Calculated properties

GeBiInS4 [I-4m2] by TPSS => density of electronic states g(E) within roughly 0.2 eV on either side of the Fermi level 0.105 states/eV per atom
MnFeCo [I4mm] by WC => density of electronic states g(E) within roughly 0.2 eV on either side of the Fermi level 1.190 states/eV per atom, mean carrier speed at the Fermi energy 2.793 10⁵ m/s, spin polarization around the Fermi energy 30.74 %, maximum atom-resolved spin moment 2.249 μ_B
TaW2 [I4/mmm] by PET-OMat-S (machine-learned potential) => formation enthalpy -0.1 eV atom⁻¹
CaCdZn2O4 [Amm2], under biaxial strain of +3% in the (010) plane by DFT-PBEsol => cell volume per atom 15 Å³ per atom
IrAg3N [Pm-3m] by DFT-r2SCAN => density of electronic states g(E) within roughly 0.2 eV on either side of the Fermi level 0.619 states/eV per atom, spin polarization around the Fermi energy -52.74 %
CoPd [Cmmm], +2% uniaxial strain along [001] by DFT-PBE => density of electronic states g(E) within roughly 0.2 eV on either side of the Fermi level 0.969 states/eV per atom, spin polarization around the Fermi energy -75.49 %, maximum atom-resolved spin moment 1.985 μ_B [experimental value: unstrained CoPd (alloy, Fm-3m): ordered moment 2 μB (for Co, neutron diffuse scattering)]
L12 MnPt3 [Pm-3m] by AM05 => magnetic moment 1.1 μB per atom [experimental value: saturation moment per atom 1.01 μB]
TaNbO5 [P21/m], +1.6% biaxial strain in the (001) plane by HSE06@PBE => theoretical bandgap 4.2 eV
SbCl3, atomically thin sheet by PET-MAD-S 1.6 (machine-learned potential) (remark: without LO-TO splitting) => top zone-centre optical mode 270 cm-1
B2 CoAl by PET-OMAD-S (machine-learned potential) => aggregate compressional wave velocity VP 7.237 km/s, transverse wave speed cT in a polycrystalline solid 4.244 km/s, Debye temperature (elastic) 625.3 K [experimental value: Debye temperature 630 K (calorimetric, adiabatic low-temperature calorimetry)]
WSSe [Cm], +1.5% uniaxial strain along [010] by vdW-DF-cx => hole effective mass mh* harmonically averaged over directions 0.733 m₀, E_strained − E_unstrained 2.807 meV/atom, uniaxial tensile stress (negative in compression) 3.043 GPa
Te4Se5 [P1], P1 ordered phase, 89% dissimilar pairs by DFT-PBEsol => lattice parameter a 6.882 Å, lattice constant b 6.913 Å, c-axis lattice parameter 6.934 Å, density 6.041 g/cm³, mean nearest-neighbour distance 2.612 Å
Mo3WSe8 [Pmm2], -1.5% biaxial strain in the (010) plane by DFT (LDA) => hole effective mass mh* harmonically averaged over directions 1.021 m₀
Na3BiSe4 [I-43m] by DFT (LDA) (remark: without LO-TO splitting) => top zone-centre optical mode 211 cm-1
WMoSeTe3 [P3m1], (0001) in-plane biaxial strain of +2.4%, no out-of-plane cell relaxation by rev-vdW-DF2 (remark: doubtful) => E_strained − E_unstrained 13.30 meV/atom
InGaO3 [R3c], under uniaxial strain of +4.5% in the [0001] direction by PBE+D3 => theoretical bandgap 1.5 eV [experimental value: unstrained InGaO3 (β-Ga2O3 type, C2/m): band gap 3.3 eV (approximate)]
NaLiTaNbO6 [R3] by LDA+U => hole effective mass mh* harmonically averaged over directions 2.215 m₀
ZrMo2ReS8 [P3m1], under biaxial strain of -2.4% in the (0001) plane by PBE+D3(BJ) => strain along the (0001) plane normal 0.531 %
Ga5Al3Se8 [P3m1], -2% biaxial strain in the (0001) plane by PBE+D3(BJ) => hole effective mass mh* harmonically averaged over directions 0.362 m₀, E_strained − E_unstrained 7.219 meV/atom, direction-averaged in-plane stress σip (positive for tension) -2.444 GPa
beta-SiC, under uniaxial strain of -1.5% in the [001] direction by non-SCC DFTB (tight binding) => softest optical mode frequency at q = 0 (negative if unstable) 778.9 cm-1
NaMo3Se3 [P63/m], -0.5% biaxial strain in the (11-20) plane by DFT-PBE => cell volume per atom 22 Å³ per atom
BaRu2P2 [I4/mmm] by AM05 => density of electronic states g(E) within roughly 0.2 eV on either side of the Fermi level 0.324 states/eV per atom
YCu2InO4 [C2/m] by DFT-PBEsol => formation enthalpy -1.8 eV atom⁻¹
TiSiC2 [R3m], [0001] axis strained by +1.6%, remaining dimensions unchanged by PET-OMAD-S (machine-learned potential) => softest optical mode frequency at q = 0 (negative if unstable) 162.0 cm-1
Sn2GePb [P-4m2] by PET-MAD-S 1.6 (machine-learned potential) => formation enthalpy 0.1 eV atom⁻¹
MgYAuCd [F-43m] by DFT-PBE => density 8.007 g/cm³, mean nearest-neighbour distance 3.053 Å, lattice parameter a 7.051 Å, mean Cd-site bond distance (CN = 8) 3.053 Å
AgCoAlF6 [P321] by PBE+U => maximum atom-resolved spin moment 2.810 μ_B
Zr2VPd3Si3 [Amm2] by RPBE (remark: doubtful: it includes the strain energy of another functional's geometry) => formation enthalpy -0.8 eV atom⁻¹
HfNbTi2Si4 [Pmmm] by DFT-r2SCAN => lattice parameter a 3.643 Å, lattice constant b 4.524 Å, c-axis lattice parameter 7.559 Å, density 6.390 g/cm³, mean nearest-neighbour distance 2.599 Å, shortest Nb–X distance (X in the first shell) 2.669 Å
Pb3CdSeTe3 [Amm2], +3.6% shear strain between [010] and [100] by DFT-PBEsol => mean nearest-neighbour distance 2.915 Å, shortest Te–X distance (X in the first shell) 2.881 Å, d_max from Te to its first coordination shell 3.393 Å
baddeleyite-type HfO2, under biaxial strain of -0.5% in the (100) plane by DFT-PBE => d_max from Hf to its first coordination shell 2.256 Å, strain along the (100) plane normal 0.372 %
InGa2Al2As5 [Cm], under biaxial strain of -1% in the (001) plane by PET-OMAD-S (machine-learned potential) => E_strained − E_unstrained 1.583 meV/atom, direction-averaged in-plane stress σip (positive for tension) -1.085 GPa